Computed values

## Fe (space group I4/mmm), +1.6% biaxial strain in the (001) plane
MACE-MPA-0 (machine-learned potential) results
mean atomic volume: 10.5 A^3/atom
experiment: unstrained Fe (Im-3m): volume 11.70 Å³/atom (8 K, diffraction)

## NbN (space group P63mc)
PET-OMat-S (machine-learned potential) results
mean atomic volume: 13.4 A^3/atom
experiment: NbN (Fm-3m): volume 10.52 Å³/atom (diffraction)

## ScRh3C (space group Pm-3m)
DFT (r2SCAN) results
mean atomic volume: 13.5 A^3/atom

## MoPt (space group P-6m2, No. 187), (0001) biaxial strain, ε = -2%
PET-OMat-S (machine-learned potential) results
mean atomic volume: 15.1 A^3/atom